Calculated properties

* rhombohedral ordered InP0.5Sb0.5 in R3m: r2SCAN meta-GGA softest optical mode frequency at q = 0 (negative if unstable) 30.04 cm⁻¹
* monoclinic F6 In2 Ti1 in C2/m, +1.5% shear strain between [001] and [010]: TPSSh theoretical VBM–CBM gap 1.97 eV
* α-Si3N4 in P31c, +6.75% shear strain between [0001] and [11-20]: DFT (PBEsol) theoretical VBM–CBM gap 4.32 eV [measured: unstrained Si3N4 (P31c): optical gap = 5.6 eV (powder, diffuse reflectance edge)]
* monoclinic Pt1 Ru2 in C2/c: HSE06 hybrid DFT enthalpy of formation 0.06 eV/atom